[PET-OMAD-S (machine-learned potential)] ZrScGa₄ [P6/mmm]: volume = 17.0 Å3/atom
[DFT-HSE06] Y₄FeRuCo₂ [Pm], (010) biaxial strain, ε = +0.75% (remark: doubtful: the cell isn't fully relaxed): volume = 22.7 Å3/atom
[DFT-r2SCAN] RaAg₂SiTe₄ [I222]: volume = 33.9 Å3/atom
[DFT (LDA)] Fe₃CuO [Pm3̄m]: volume = 10.1 Å3/atom
[DFT-PBEsol] Co₅Cu₃ [R3̄m], (0001) biaxial strain, ε = +2.25%: volume = 11.1 Å3/atom
[rSCAN] GaAlSTeSe [P1], (100) biaxial strain, ε = -0.5%: volume = 26.5 Å3/atom
[DFT-HSE06] RaSrSTe [R3m]: volume = 36.6 Å3/atom
[MACE-MPA-0 (machine-learned potential)] SrMg2P2 [I4/mmm]: volume = 22.6 Å3/atom
[MS2] magnesium orthosilicate [P3̄m1], (0001) biaxial strain, ε = -2.4%: volume = 10.0 Å3/atom; vs experiment: unstrained Mg2SiO4 (Pnma): volume 10.37 Å³/atom (diffraction)
[MACE-MPA-0+D3(BJ) (machine-learned potential)] SiNH₆F [R3m], at a pressure of 0.5 GPa: volume = 10.0 Å3/atom
[DFT-r2SCAN] CrCo₂Ge [P4/mmm], (110) biaxial strain, ε = -0.8%: volume = 11.5 Å3/atom
[HSE06+D3] ordered In₀.₆₂₅Ga₀.₃₇₅Te₀.₅Se₀.₅ [P3m1]: volume = 31.1 Å3/atom
[DFT-r2SCAN] ordered BaIr₂In₁.₅Ga₀.₅ [P4̄m2]: volume = 22.8 Å3/atom
[PBEsol+D3(BJ)] CdZn4S2Se3 [Imm2], -2% biaxial strain in the (100) plane: volume = 21.0 Å3/atom
[PET-OMat-S (machine-learned potential)] SrZn₂Te₃ [P3̄m1]: volume = 28.5 Å3/atom
[DFT (LDA)] lithium gallium oxide [R3̄m]: volume = 10.4 Å3/atom; vs experiment: LiGaO2 (Pna21): volume 10.75 Å³/atom (diffraction)